With r2SCAN meta-GGA, we obtain for Os2VAl (P4/mmm) a theoretical bandgap of 0.0 eV. With HSE06 hybrid DFT, we obtain for Sc(SO4)Br (C2/c) a theoretical bandgap of 5.0 eV. With DFT (PBE), we obtain for VCoSi (Pnma) a theoretical bandgap of 0.0 eV. Calculations on CeGa2 (Imma) with DFT (PBE) yield a theoretical bandgap of 0.0 eV. In experiments on CeGa2 (AlB2 type, P6/mmm), the band gap is 0 eV (a metal, no gap). Calculations on rhombohedral nickel fluoride (No. 166) with HSE06 hybrid DFT yield a theoretical bandgap of 6.1 eV. In the lab, NiF2 (P42/mnm) shows a band gap of 9.0 eV. With DD-RSH-CAM with spin-orbit coupling, we obtain for Fr3InCl6 (R-3c) a theoretical bandgap of 7.4 eV. With r2SCAN meta-GGA, we obtain for triclinic V4Pb3Ba3O16 (No. 1) a theoretical bandgap of 3.6 eV. Calculations on tetragonal Bi2CeLi (No. 129) with HSE06 hybrid DFT yield a theoretical bandgap of 0.0 eV. With an optimally tuned hybrid with spin-orbit coupling, we obtain for monoclinic W3Se2Br12 (No. 12) a theoretical bandgap of 1.1 eV. With GW (G0W0@r²SCAN), we obtain for beta-strontium hafnium sulfide (start: r²SCAN) a theoretical bandgap of 2.7 eV. Calculations on tetragonal BiMgK (No. 129) with HSE06 with spin-orbit coupling yield a theoretical bandgap of 0.4 eV. When it is measured, the band gap is 0.02 eV (single crystal, 5.2 K, scanning tunnelling spectroscopy). With HSE06 hybrid DFT, we obtain for tetragonal ordered K0.5Na0.5Cl (No. 141) a theoretical bandgap of 6.5 eV. With HSE06 hybrid DFT, we obtain for orthorhombic InTlRb2H4 (No. 38) a theoretical bandgap of 1.0 eV. Calculations on trigonal Al3AgS5 (No. 156) with r²SCANh yield a theoretical bandgap of 0.0 eV. Calculations on LaVO3 (Pnma) with HSE06 hybrid DFT yield a theoretical bandgap of 2.6 eV. In the lab, it shows a band gap of 1.1 eV (optical spectroscopy). Calculations on monoclinic Co2AgF6 (No. 12) with r²SCAN+U yield a theoretical bandgap of 0.2 eV. Calculations on orthorhombic PbNi2Lu2 (No. 65) with r2SCAN meta-GGA yield a theoretical bandgap of 0.0 eV. With HSE06 hybrid DFT, we obtain for rhombohedral ZrZn2Sr2N4 (No. 166) a theoretical bandgap of 1.8 eV. With r²SCAN+U, we obtain for triclinic U5Ce2O13 (No. 1) a theoretical bandgap of 0.8 eV. With r2SCAN meta-GGA, we obtain for hexagonal FeSr4OS4 (No. 186) a theoretical bandgap of 0.8 eV. With r2SCAN meta-GGA, we obtain for γ-manganese tetraphosphide a theoretical bandgap of 0.8 eV. In the lab, MnP4 (monoclinic 8-layer (8L), C2/c) shows a band gap of 0.28 eV (single crystal, thermal gap, twice the resistivity activation energy, resistivity vs temperature). Calculations on MnRe2O8 (C2/m) with HSE06 hybrid DFT yield a theoretical bandgap of 3.5 eV. With evGW0, we obtain for orthorhombic magnesium silicon nitride (No. 33) a theoretical bandgap of 6.5 eV. In experiments on it, the band gap is 5.6 eV (wurtzite-type superstructure, orthorhombic, powder, X-ray absorption and emission spectroscopy). With r²SCAN+U, we obtain for monoclinic Ti2ZnCuO6 (No. 7) a theoretical bandgap of 0.8 eV. With r²SCAN+rVV10, we obtain for monoclinic Eu2H3S3Cl (No. 6) a theoretical bandgap of 0.5 eV. Calculations on orthorhombic PbRbSbF6 (No. 44) with HSE06 hybrid DFT yield a theoretical bandgap of 5.2 eV. Calculations on triclinic Tl3Li5Br12 (No. 1) with HSE06 hybrid DFT yield a theoretical bandgap of 2.4 eV. Calculations on stannite Cu2ZnSiTe4 (I-42m) with HSE06 hybrid DFT yield a theoretical bandgap of 1.0 eV. Measurements on Cu2ZnSiTe4 (I-42m) find a band gap of 1.47 eV (tetragonal). Calculations on KLi5P2 (R-3m) with HSE06 hybrid DFT yield a theoretical bandgap of 1.6 eV. With HSE06 hybrid DFT, we obtain for cubic Y3Li3Sb4 (No. 220) a theoretical bandgap of 0.7 eV. Calculations on pyrite-type magnesium ditelluride with HSEsol yield a theoretical bandgap of 1.8 eV. Calculations on rhombohedral KSi2O4Cl (No. 166) with HSE06 hybrid DFT yield a theoretical bandgap of 5.0 eV.